DFT results

Crystal, Space group, System, lab value, Theory, Remark, Enthalpy of formation [eV/atom]
Ba2ZnPBi, Ima2, -, -, PBE+D3, doubtful: it includes the strain energy of another functional's geometry, -0.79
Ti2WNbO8, Cm, -, -, PW91, doubtful: it includes the strain energy of another functional's geometry, -2.69
BiSbScFeO6, R3, -, -, SCAN, doubtful: it includes the strain energy of another functional's geometry, -2.02
ordered W0.75Mo0.25B2, P3m1, -, -, PET-MAD-S 1.6 (machine-learned potential), -, -0.38
ordered Ge0.5Si0.5O2, Pmn21, -, -, GGA-PBEsol, -, -2.28
cubic spinel Ge3N4, -, -, Ge3N4 (phase not stated): formation enthalpy = -65.3 kJ/mol (298 K), PBE+D3(BJ), doubtful: it includes the strain energy of another functional's geometry, -0.05
Sn2GeSe6, P-31m, "2D slab, layer number N = 1", -, rev-vdW-DF2, -, -0.19
NbAs, I41md, -, -, MACE-MPA-0 (machine-learned potential), -, -0.65
KAgAlF5, Pmmm, -, -, PBE+D3(BJ), -, -2.71
Al2GaInN4, P1, -, -, SevenNet-l3i5+D3(BJ) (machine-learned potential), -, -0.87
ordered PbS0.5Se0.5, P3m1, -, -, optB88-vdW, doubtful: it includes the strain energy of another functional's geometry, -0.64
CdTeMoO6, P-421m, -, -, PBE+D3(BJ), -, -1.56
ScSbSe2Te, R3m, "2D slab, layer number N = 1", -, PBE+D3(BJ), -, -0.73
ZrNb3, Cmmm, -, -, MACE-MPA-0 (machine-learned potential), -, 0.04
NbZrHf3C3N2, Imm2, -, -, PET-MAD-S 1.6 (machine-learned potential), -, -1.40
WOSe, P-6m2, -, -, rev-vdW-DF2, -, -1.09
Al3NiPtTi, Amm2, -, -, PET-OMat-S (machine-learned potential), -, -0.65
CoFe3, Immm, -, -, DFT-LDA, doubtful: it includes the strain energy of another functional's geometry, -0.02
BaTeO3, P21/m, -, -, GGA-PBEsol, -, -2.03
Sb2Te3, R-3m, "sheet, 1 layer", -, r²SCAN, doubtful: it includes the strain energy of another functional's geometry, -0.11
Ti2CaSrO6, I-42m, -, -, MACE-MPA-0 (machine-learned potential), -, -3.28
TiZrHfGeO8, I-4, -, -, r²SCAN, doubtful: it includes the strain energy of another functional's geometry, -3.23
IrSbS, Pmn21, -, -, RPBE, doubtful: it includes the strain energy of another functional's geometry, -0.26
CdCl2, R-3m, -, "formation enthalpy = -391 kJ/mol (298 K, thermochemical tables)", MACE-MPA-0+D3(BJ) (machine-learned potential), -, -1.29
ordered In1.5Al0.5O3, R3, -, -, GGA-PBE, -, -1.88
LaSeBr, Pnma, -, -, PET-MAD-S 1.6 (machine-learned potential), -, -2.34
ordered InTe0.5S0.5, Pmn21, -, -, RPBE, doubtful: it includes the strain energy of another functional's geometry, -0.30
Si3SnC2, P321, -, -, SevenNet-l3i5 (machine-learned potential), -, 0.33
AgAu2Zr5Hf, Fmm2, -, -, GGA-PBEsol, -, -0.34
SiCO4, C2221, -, -, r²SCAN, -, -1.95
WSSe, P-3m1, -, -, DFT-LDA, doubtful: it includes the strain energy of another functional's geometry, -0.80
AlGaInP3, P3m1, -, -, WC, doubtful: it includes the strain energy of another functional's geometry, -0.38